crystal  space group  case  method  result  observed
orthorhombic Y-Ni-Ga compound Y2Ni2Ga  Immm, No. 71  -  DFT (r2SCAN)  lattice constant a 4.171 Å; lattice constant b 5.324 Å; lattice constant c 8.267 Å; density 6.601 g/cm³; mean distance to the nearest neighbour 2.636 Å; shortest distance from Ni to its first shell of neighbours 2.480 Å  -
chalcopyrite zinc germanium phosphide  -  (110) in-plane biaxial strain of +0.5%  DFT (r2SCAN)  lattice constant a 5.454 Å; lattice constant c 10.78 Å; density 4.141 g/cm³; mean distance to the nearest neighbour 2.343 Å; shortest distance from Zn to its first shell of neighbours 2.363 Å; longest distance from Zn to its first shell of neighbours 2.369 Å  unstrained ZnGeP2 (chalcopyrite, I-42d): a = 5.463, c = 10.74 Å (298 K), density 4.04 g/cm³ (298 K)
tetragonal CaAgCuSi2 (calcium silver copper silicide)  I-4m2, No. 119  at 1.5 GPa  DFT (r2SCAN)  lattice constant a 4.122 Å; lattice constant c 10.19 Å; density 5.136 g/cm³; mean distance to the nearest neighbour 2.543 Å; shortest distance from Ca to its first shell of neighbours 3.134 Å; longest distance from Ca to its first shell of neighbours 3.276 Å  -
Be2Sn2P3As  C2  -2.4% biaxial strain in the (001) plane  DFT (r2SCAN)  lattice constant a 11.95 Å; lattice constant b 5.328 Å; lattice constant c 5.522 Å; density 4.443 g/cm³; mean distance to the nearest neighbour 2.255 Å; shortest distance from As to its first shell of neighbours 2.262 Å  -
trigonal C4 Mo1 Nb1 Si2  P3m1, No. 156  at 4 GPa  DFT (r2SCAN)  lattice constant a 3.141 Å; lattice constant c 11.01 Å; density 5.172 g/cm³; mean distance to the nearest neighbour 1.933 Å; mean distance from the Nb site to its 4 nearest neighbours 2.058 Å  -
scheelite-type LuVO4  I41/a  -  hybrid DFT (HSE06)  lattice constant a 4.982 Å; lattice constant c 11.07 Å; density 7.006 g/cm³; mean distance to the nearest neighbour 1.815 Å; mean distance from V to its 4 nearest neighbours 1.714 Å  LuVO4 (zircon type, I41/amd): density 6.23 g/cm³
tetragonal VPdNi2Ge2 (vanadium palladium nickel germanide)  P4mm, No. 99  at 5 GPa  DFT (r2SCAN)  lattice constant a 3.551 Å; lattice constant c 6.163 Å; density 8.974 g/cm³; mean distance to the nearest neighbour 2.396 Å; shortest distance from Ni to its first shell of neighbours 2.356 Å; longest distance from Ni to its first shell of neighbours 2.817 Å  -
orthorhombic Ta-Nb-Ni compound TaNbNi  Ima2, No. 46  -  DFT (r2SCAN)  lattice constant a 4.851 Å; lattice constant b 6.196 Å; lattice constant c 6.196 Å; density 11.86 g/cm³; mean distance to the nearest neighbour 2.561 Å  -
Ba3SrTaNbO9  P3m1  -  hybrid DFT (HSE06)  lattice constant a 5.938 Å; lattice constant c 7.659 Å; density 6.513 g/cm³; mean distance to the nearest neighbour 2.161 Å  -
Tl3In2Cl2Br3  Cm  +2.4% biaxial strain in the (001) plane  hybrid DFT (HSE06)  lattice constant a 15.94 Å; lattice constant b 4.808 Å; lattice constant c 11.18 Å; density 5.130 g/cm³; mean distance to the nearest neighbour 3.275 Å; shortest distance from In to its first shell of neighbours 3.231 Å  -
cubic As1 Rh1 Se1  P2_13, No. 198  (111) in-plane biaxial strain of -0.75%  DFT (r2SCAN)  lattice constant a 5.950 Å; density 8.096 g/cm³; mean distance to the nearest neighbour 2.434 Å; shortest distance from Se to its first shell of neighbours 2.425 Å; longest distance from Se to its first shell of neighbours 2.517 Å; strain normal to the (111) plane 0.561 %  unstrained As1 Rh1 Se1 (pyrite-type derivative): density 8.16 g/cm³ (298 K, X-ray density)
epsilon1-copper germanide  Pmmn, No. 59  -  DFT (r2SCAN)  lattice constant a 4.177 Å; lattice constant b 5.243 Å; lattice constant c 4.522 Å; density 8.830 g/cm³; mean distance to the nearest neighbour 2.569 Å; shortest distance from Ge to its first shell of neighbours 2.566 Å  a = 4.2 Å (on the paper's own axes)
TiNb2Si6  C222  -  DFT (r2SCAN)  lattice constant a 4.758 Å; lattice constant b 8.271 Å; lattice constant c 6.574 Å; density 5.164 g/cm³; mean distance to the nearest neighbour 2.564 Å  -
PtPdSe4  P21/c  +4.5% biaxial strain in the (001) plane  r²SCAN+rVV10  lattice constant a 5.993 Å; lattice constant b 6.140 Å; lattice constant c 7.268 Å; density 7.670 g/cm³; mean distance to the nearest neighbour 2.446 Å; shortest distance from Pd to its first shell of neighbours 2.508 Å  -
hexagonal Ta-Cr compound Ta4Cr3  P6/mmm, No. 191  -  DFT (r2SCAN)  lattice constant a 4.865 Å; lattice constant c 5.237 Å; density 13.61 g/cm³; mean distance to the nearest neighbour 2.587 Å  -
hexagonal Al1 C1 O1 Sc1  P6_3mc, No. 186  -1.6% strain applied along the [1-100] axis  DFT (r2SCAN)  lattice constant a 3.211 Å; lattice constant c 10.23 Å; density 3.600 g/cm³; mean distance to the nearest neighbour 1.942 Å; shortest distance from C to its first shell of neighbours 2.018 Å; longest distance from C to its first shell of neighbours 2.035 Å  -